Calculated properties

Within HSE06, ordered Cd0.8Zn0.2S0.8Te0.2 (Imm2) is found to have a computed band gap of 1.28 eV.
Sc5Sb4S (100) (I4/mmm) (slab thickness = 4.0 Å) was studied in HSE06, where its computed band gap equals 0.00 eV.
NiAgCu2 (100) (I4/mmm) (slab thickness = 5.6 Å) was studied in r2SCAN, where its computed band gap equals 0.00 eV.
Within HSE06, the (111) surface of VPd3 (Pm-3m) (4.4 Å film) is found to have a computed band gap of 0.00 eV.
Within HSE06, a (110)-oriented film of TiRuIrAl (thickness t ≈ 11 Å) is found to have a computed band gap of 0.00 eV.
Rb2InBiI6 (Fm-3m) was studied in LDA, where its computed band gap equals 0.00 eV.
The (010) surface of WAlO4 (P21/c) (9.0 Å film) was studied in LDA, where its computed band gap equals 0.00 eV.
Within optB88-vdW, the (110) surface of YScIrZn (F-43m) (4.7 Å film) is found to have a computed band gap of 0.00 eV.
Within HISS+SOC, Sr2PdO4 (010) (Pbam) (slab thickness = 4.9 Å) is found to have a computed band gap of 2.93 eV.
Within HSE12s, PtAuB2 (F222) is found to have a computed band gap of 0.00 eV.
1T-HfSe2 (P-3m1) was studied in HSE06+D3(BJ), where its computed band gap equals 1.16 eV. In experiments on it, the band gap is 1.31 eV (20 K, transmittance and thermoreflectance).
Within PBEsol+DMFT, the (001) surface of HoNiGe2 (Cmcm) (4.1 Å film) (remark: 4f levels left out) is found to have a computed band gap of 0.00 eV.
Within vdW-DF3-opt1, AgZnInTe3 (010) (Cm) (slab thickness = 4.5 Å) is found to have a computed band gap of 1.46 eV.
Within HSE06, stannite Cu2CdGeS4 (100) (slab thickness = 5.5 Å) is found to have a computed band gap of 1.70 eV. As measured, bulk Cu2CdGeS4 (orthorhombic, Pmn21) has a band gap of 2.05 eV.
Within r2SCAN+rVV10, ZrNbIr10 (C2/m) is found to have a computed band gap of 0.00 eV.
KAgReBrCl5 (P1) was studied in PBEsol (remark: doubtful), where its computed band gap equals 0.64 eV.